## La2Mn2O3Se2 (I4/mmm)
r²SCAN+rVV10 results
max. AM spin splitting: 1.12 eV
average AM spin splitting: 0.484 eV
altermagnetic (AM) stabilisation energy ΔE = min(E_non-AM) − min(E_AM): -0.1 meV per magnetic atom

## NaCoF3 (Cc)
GGA-PBE results
maximum local magnetic moment: 2.38 μB
saturation magnetisation μ_0M_s: 0.00 T
energy change from FM to the most stable non-FM ordering: -2 meV per magnetic atom
experiment: NaCoF3 (Pnma): ordered moment = 2.89 μB (for Co, 4 K, powder neutron diffraction)

## K3MnO4 (I-42m)
r²SCAN+U results
calculated minimum vertical gap between the valence and conduction bands: 2.45 eV

## SrSi2 (P4_332)
HSE results
calculated energy gap: 0.1 eV
experiment: band gap = 0.04 eV (SrSi2 type, thermal gap from carrier density at 180-300 K, Hall carrier density)

## Ca2Au2O5 (P4_2/m)
GGA-PBE results
atomic volume: 14 Å³ per atom

## CsYS2 (R-3m)
DD-r²SCANH with spin-orbit coupling results
calculated energy gap: 3.8 eV

## Zn3VSiN5 (P1)
r²SCAN results
E_f: -0.7 eV atom⁻¹

## Hg2OBr (C2/c)
HSE results
calculated energy gap: 2.5 eV

## Sr2Ag2In (P4/mbm), element: H
r²SCAN results
calculated electronic band gap with the voids filled by H atoms: 0.00 eV

## CoRh2GeO6 (R3)
r²SCAN+U results
E_f: -1.3 eV atom⁻¹

## Mn2OBr2 (I-4m2)
r²SCAN+U results
density: 4.07 g/cc
energy relative to the most stable decomposition products: 99 meV atom⁻¹

## Fe3Co3Si2 (Pn-3m)
r²SCAN results
density: 7.67 g/cc
energy relative to the most stable decomposition products: -16 meV atom⁻¹
cohesive energy (E_coh): 5.07 eV atom⁻¹
N(E_F): 0.18 per eV per atom

## ScBeB (P6_3/mmc)
r²SCAN results
density: 3.09 g/cc
energy relative to the most stable decomposition products: 136 meV atom⁻¹
cohesive energy (E_coh): 5.07 eV atom⁻¹
N(E_F): 0.39 per eV per atom

## TiNiSi-type LaPdSn
GGA-PBE results
E_f: -0.9 eV atom⁻¹

## NbReSi4 (Cmmm)
r²SCAN results
E_f: -0.4 eV atom⁻¹

## CsNaBi3F11 (P1)
GGA-PBE results
net magnetic moment μ: 0.0 μB/atom

## LaPdSn2 (Cmcm)
r²SCAN results
density: 7.90 g/cc
cohesive energy (E_coh): 4.49 eV atom⁻¹
N(E_F): 0.42 per eV per atom

## CaEu3Ni4 (P3m1)
r²SCAN results
density: 6.02 g/cc
energy relative to the most stable decomposition products: 5 meV atom⁻¹
cohesive energy (E_coh): 3.54 eV atom⁻¹
N(E_F): 0.73 per eV per atom

## ScSCl (F-43m), non-spin-polarized
r²SCAN+rVV10 results
calculated minimum vertical gap between the valence and conduction bands: 2.37 eV

## NaAl2F7 (Cmcm)
r²SCAN results
net magnetic moment μ: 0.0 μB/atom

## Li3CrCl6 (C2/m)
r²SCAN+rVV10 results
E_f: -1.9 eV atom⁻¹

## Ti2Rh6B (P4/mmm)
r²SCAN results
calculated energy gap: 0.0 eV

## Mn2ThO6 (P-31m)
r²SCAN results
maximum local magnetic moment: 2.47 μB
saturation magnetisation μ_0M_s: 0.00 T
energy change from FM to the most stable non-FM ordering: -19 meV per magnetic atom

## CsLiGe2 (Fd-3m)
r²SCAN results
net magnetic moment μ: 0.0 μB/atom